According to WC, Ga$_2$SrP$_2$ (P6$_3$/mmc, hexagonal) (remark: doubtful: the gap is so narrow that the bands may be crossed or inverted) has a calculated electronic band gap of 0.09 eV.

According to PBEsol, CaLaBiZrO6 (R3) (remark: doubtful) has a CBM effective mass of 0.94 m_e.

According to MACE-MPA-0 (machine-learned potential), Fe$_5$VTa$_4$ (P4/mmm, tetragonal) has a mean atomic volume of 13.8 Å³ per atom.

According to r2SCAN, Al$_5$SeP$_4$ (R$\bar{3}$m, rhombohedral) has an electronic density of states near the Fermi level (within about 0.2 eV) of 0.116 states/eV per atom.

According to HISS, C4H9NO4Se (Pc) (at 4 GPa) has a calculated electronic band gap of 5.51 eV.

At the r2SCAN level, CuAg$_2$Li$_3$ (Amm2, orthorhombic) (-2% biaxial strain in the (001) plane) shows an electronic density of states near the Fermi level (within about 0.2 eV) of 0.299 states/eV per atom, an energy difference ΔE with respect to the unstrained lattice of 3.034 meV atom⁻¹ and an average in-plane stress (tensile positive) of -1.601 GPa.

According to PET-MAD-S 1.6+D3(BJ) (machine-learned potential), ordered Mg$_{0.25}$Zn$_{0.75}$S (P$\bar{4}$3m, cubic) has a formation energy of -1.21 eV/atom.

According to PBEsol, AlFeLa$_2$Se$_6$ (Fm$\bar{3}$m, cubic) has a formation energy of -0.99 eV/atom.

At the PBEsol level, Ga$_2$CuPd (P4/mmm, tetragonal) shows a calculated electronic band gap of 0.00 eV.

According to PBEsol, AlHg$_2$LiSe$_4$ (I$\bar{4}$, tetragonal) has a K$_0$ of 44 GPa.

At the LDA level, CrN (P63/mmc) (-3% uniaxial strain along [1-100]) shows an electronic density of states near the Fermi level (within about 0.2 eV) of 0.672 states/eV per atom.

At the HSE06 level, beta-germanium disulfide shows a calculated direct gap E$_g$,dir of 3.534 eV.

According to MS2, B2 TiNi (Pm$\bar{3}$m, cubic) (at 16 GPa) has a mean atomic volume of 12.3 Å³ per atom. Experimentally, TiNi (P21/m) at ambient pressure has a volume of 13.68 Å³/atom (diffraction).

According to MGGAC, Ge2SeTe (Pmn21) has a direction-averaged hole mass m$_h$ (harmonic mean) of 0.233 m_e.

At the optPBE-vdW level, MgMn2NbO6 (P1) shows a mean atomic volume of 11.1 Å³ per atom.

According to HSE06, Fe$_3$Mn (Pmma, orthorhombic) (+1.5% uniaxial strain along [100]) has a net spin moment of 2.94 μB per atom.